Simulation summary

scandium nitride (ScN) in P63/mmc, started as P-3m1 by MACE-MPA-0 (machine-learned potential) → B0 181 GPa; vs experimental value: ScN (Fm-3m): bulk modulus 221 GPa (powder, synchrotron XRD in a diamond anvil cell to 53.9 GPa)